Calculated properties

Q: What does a Pourbaix diagram (r2SCAN+rVV10, with tabulated energies of ions and oxides) give for Ba2Bi2O2Se3 (C2/m)?
A: The highest atomic fraction in aqueous or gaseous species (excluding O and H atoms) at pH 7 over the potential range −0.7 to 0.7 V is 71 %, the volume of O-bearing solid corrosion products normalised to the parent volume where the parent is least stable in the −0.7 to 0.7 V window at pH 7 is 0.0 and the maximum aqueous decomposition free energy ΔG_pbx between −0.7 and 0.7 V at pH 7 is 0.75 eV/atom.